Calculated properties

- BiO2 (bismuth tetroxide) (C2/c): LDA theoretical smallest direct gap 1.401 eV [experimental value: band gap 2.0 eV (powder)]
- ScGaN2 (R-3m), +1.6% [11-20] uniaxial strain: GW (G0W0@HSE06) theoretical smallest direct gap 4.292 eV
- CdZnSSe (R3m): LDA theoretical smallest direct gap 0.505 eV [experimental value: Cd0.5Zn0.5S0.5Se0.5 (wurtzite, P63mc): band gap 2.45 eV (film, 300 K, optical transmission)]
- CdHg2Zn2S5 (R3m): B1WC theoretical smallest direct gap 1.201 eV
- MgGa2Se4 (magnesium gallium selenide) (I-42m): evGW0@r2SCAN theoretical smallest direct gap 2.688 eV [experimental value: MgGa2Se4 (defect chalcopyrite-like, tetragonal, I-4): band gap 2.96 eV (powder, 300 K, UV-Vis-NIR diffuse reflectance)]
- InGaZnO4 (R3m), +1.5% uniaxial strain along [1-100]: mBJ theoretical smallest direct gap 2.890 eV [experimental value: unstrained InGaZnO4 (R-3m): band gap 3.27 eV (powder, optical gap)]
- Cu3N (cuprous nitride) (Pm-3m), +2.4% (110) biaxial strain: PBEsol (remark: doubtful: the gap is so narrow that the bands may be crossed or inverted) theoretical smallest direct gap 0.514 eV [experimental value: Cu3N (Pm-3m): smallest direct gap 1.9 eV (direct Tauc gap, N-rich film sputtered in N2+Ar at 5.0 Pa, surface oxidised, transmission)]
- SiSe2 (silicon(IV) selenide) (I-42d), +2.4% (001) biaxial strain: PBEsol+D3(BJ) theoretical smallest direct gap 2.573 eV
- Mg2Zn3S4Se (Imm2): HSE06 theoretical smallest direct gap 3.398 eV
- MgHgS2 (R-3m): vdW-DF-C09 theoretical smallest direct gap 1.548 eV
- Mg4GeS2O3 (Cm): HSE12s theoretical smallest direct gap 3.016 eV
- rutile germanium oxide (P4_2/mnm), -0.8% [001] uniaxial strain: rSCAN theoretical smallest direct gap 2.375 eV [experimental value: unstrained GeO2 (rutile, P42/mnm): band gap 4.68 eV]
- Cd8S3SeTe4 (P3m1): LC-ωPBE theoretical smallest direct gap 5.553 eV
- Rb2PdF6 (Fm-3m): PBEsol theoretical smallest direct gap 2.238 eV
- In2Ga2P3Sb (Cmm2): PBEsol (remark: doubtful: the gap is so narrow that the bands may be crossed or inverted) theoretical smallest direct gap 0.060 eV
- Cd2SnGeP4 (I-4), +3.6% biaxial strain in the (100) plane, other dimensions held: OFR2 theoretical smallest direct gap 0.364 eV
- K3TaSeTe3 (R3m), +2.4% uniaxial deformation along [1-100], cell otherwise fixed: DD-r2SCANH theoretical smallest direct gap 2.825 eV
- MgV2O6 (magnesium metavanadate) (C2/m): DD-PBE0+SOC theoretical smallest direct gap 5.206 eV
- KBaHgAs (F-43m): LDA (VWN) theoretical smallest direct gap 0.987 eV
- TlS3Cl (R3m): B3PW91 theoretical smallest direct gap 3.321 eV
- B5P3AsSb (R3m): r2SCAN0 theoretical smallest direct gap 3.083 eV
- CaBi2SnO6 (R3): WC theoretical smallest direct gap 3.179 eV
- InAl2P3 (P3m1), external pressure of 3 GPa: mBJ+SOC theoretical smallest direct gap 2.792 eV
- tetradymite (Bi2Te2S) (R-3m), +3.38% shear strain between [1-100] and [0001]: r2SCAN+rVV10 theoretical smallest direct gap 0.561 eV [experimental value: unstrained Bi2Te2S (R-3m): band gap 0.22 eV (polycrystal, from the Seebeck coefficient against temperature)]
- HfZrPtS6 (P3m1): evGW0@PBEsol theoretical smallest direct gap 2.161 eV
- InSbS3 (Cmc21), -1.2% uniaxial strain along [010]: rVV10 theoretical smallest direct gap 1.094 eV
- MgCd2S3 (P-3m1), +1.5% (0001) biaxial strain: HSE06 theoretical smallest direct gap 2.516 eV
- SrClBr (R-3m), -1% (11-20) biaxial strain: HLE17 theoretical smallest direct gap 6.218 eV
- Ge2STe (Cm), +1% biaxial strain in the (001) plane: PBEsol theoretical smallest direct gap 0.450 eV
- LaH2I (P-3m1), [11-20]–[0001] shear strain: +1.8%: rVV10 theoretical smallest direct gap 2.637 eV
- BaBr3 (P-1): SOGGA11-X theoretical smallest direct gap 4.683 eV
- Cd2Be2S3Se (Amm2), external pressure of 2.5 GPa: r²SCAN theoretical smallest direct gap 2.095 eV